Q: What does HSE06 give for NaLi₂Sb (Fm-3m)?
A: The formation energy is -0.67 eV/atom.

Task: estimate the r2SCAN+rVV10 result for Hg₂SnF₆ (P-1).
Answer: density 7.33 g/cm³ and cohesive energy 3.30 eV/atom

Q: What does r2SCAN+rVV10 give for LiBaP (P6₃/mmc)?
A: The magnetic moment is 0.00 μB/atom.

Task: estimate the phonons alone in r2SCAN, at 300 K result for rock-salt yttrium phosphide.
Answer: mean free path of electrons at 300 K in r2SCAN 31.5 nm

Task: estimate the r2SCAN result for Ti₃Ni₁₆Ru₄P₆ (I4mm).
Answer: volume 11.8 Å³/atom

Q: What does PBEsol give for ScBe (Pm-3m)?
A: The logarithmic mean energy of the phonons that couple is 28.6 meV, the London penetration depth without defects is 53 nm, the coherence length without defects is 153 nm, the spread of the superconducting gap over the Fermi surface is 87 % and the product of λ and the phonons' mean square energy is 618 meV².

Q: What does r2SCAN+rVV10 give for Hg₂Zn₂(SO₄)₃ (C2/c) (no spin)?
A: The density is 5.24 g/cm³ and the cohesive energy is 3.91 eV/atom.

Q: What does HSE06 give for silver tetrachlorogallate (P-42c)?
A: The computed band gap is 4.69 eV.

Task: estimate the r2SCAN result for TiVP (Pnma).
Answer: density 5.34 g/cm³, energy above competing phases -149 meV/atom, cohesive energy 5.43 eV/atom and states at Fermi level 0.43 per eV per atom

Task: estimate the r2SCAN+rVV10 result for dititanium carbide (R-3m).
Answer: density 4.56 g/cm³, energy above competing phases 23 meV/atom, cohesive energy 6.59 eV/atom and states at Fermi level 0.66 per eV per atom

Task: estimate the r2SCAN+rVV10 result for RbBi2 (Fd-3m).
Answer: formation energy -0.38 eV/atom

Task: estimate the r2SCAN result for Li₃Al₂Ta₃O₁₂ (R3).
Answer: formation energy -3.00 eV/atom

Q: What does Boltzmann equation in PET-MAD, on a structure that the potential relaxed and DFT didn't give for BiAsS₃ (P2₁2₁2₁) (temperature: 300)?
A: The mean lattice thermal conductivity at 300 K by the Boltzmann equation in a learned potential is 0.76 W/(m K), the lattice thermal conductivity in its best direction at 300 K by the Boltzmann equation in a learned potential is 0.89 W/(m K), the lattice thermal conductivity in its worst direction at 300 K by the Boltzmann equation in a learned potential is 0.65 W/(m K), the ratio of the best direction's lattice thermal conductivity to the worst's at 300 K by the Boltzmann equation in a learned potential is 1.38, the mean lattice thermal conductivity with one isotope of each element at 300 K by the Boltzmann equation in a learned potential is 0.76 W/(m K) and the mean width of the phonons, as a share of their frequency, at 300 K by the Boltzmann equation in a learned potential is 4.2 %.

Q: What does r2SCAN+rVV10 give for CuFeS2 (I-42d)?
A: The hole mass in the heaviest direction is 2.46 mₑ, the holes' distance to the next band at their edge is 0.07 eV, the electrons' least distance to the next band, among the states near their edge is 0.14 eV and the holes' least distance to the next band, among the states near their edge is 0.01 eV.

Q: What does r2SCAN+rVV10 with independent particles and HSE06's gap, at 589 nm give for KNbO₂F₂ (P2₁/m) (gap: HSE06, wavelength: 589, thickness: 500)?
A: The refractive index at 589 nm, if that lies below the direct gap is 1.73 and the birefringence at 589 nm, if that lies below the direct gap is 0.206.

Task: estimate the r2SCAN+rVV10 result for Rb2Cu2SiSe4 (C222).
Answer: magnetic moment 0.00 μB/atom

Q: What does r2SCAN+rVV10 give for Sr₂OsH₆ (Fm-3m)?
A: The scattering efficiency of the strongest Raman line between 1500 and 3000 cm⁻¹ is 265.8 10⁻⁹ per cm and steradian.

Q: What does r2SCAN with spin-orbit coupling give for ScAlSb2O6 (R3)?
A: The spin splitting at the valence edge in r2SCAN is 0.000 meV, the Rashba coefficient of the valence edge in r2SCAN is 0.04 eV Å, the spin splitting at the conduction edge in r2SCAN is 40 meV and the valley splitting of the valence edge in r2SCAN is 0.000 meV.

Task: estimate the r2SCAN+rVV10 result for SnSeS (P-3m1).
Answer: computed band gap 0.88 eV
In the lab, SnSeS (alloy, P-3m1) shows a band gap of 1.59 eV (nanostructure, diffuse reflectance).

Q: What does r2SCAN, of the electrons alone, at long wavelengths give for BaGeTeO₆ (P312)?
A: The refractive index is 1.801 and the birefringence is 0.113.

Q: What does r2SCAN give for Li₂Tm₃PS₄ (P3m1)?
A: The lattice thermal conductivity in its best direction at 300 K by the Boltzmann equation in r2SCAN is 4.72 W/(m K), the free path beyond which half of the heat is carried at 300 K by the Boltzmann equation in r2SCAN is 18.4 nm, the mean lattice thermal conductivity with one isotope of each element at 300 K by the Boltzmann equation in r2SCAN is 3.40 W/(m K) and the share of the heat-carrying phonons' scattering that is by four-phonon collisions at 300 K by the Boltzmann equation in r2SCAN is 12 %.

Q: What does r2SCAN+rVV10 give for AuScO₂ (R-3m)?
A: The magnetic moment is 0.00 μB/atom.

Q: What does HSE06+D3 give for ZrCl4 (Pca21)?
A: The formation energy is -2.03 eV/atom.
In experiments on ZrCl4 (P2/c), the formation enthalpy is -230 kcal/mol (298 K).

Q: What does an independent-particle absorption spectrum (r2SCAN, shifted to HSE06's gap) give for ordered Cs₀.₅Rb₀.₅Br₃ (P2₁/m)?
A: The birefringence at 589 nm is 0.811, the refractive index at 589 nm is 2.14 and the computed height of the onset of absorption above the band gap is 0.06 eV.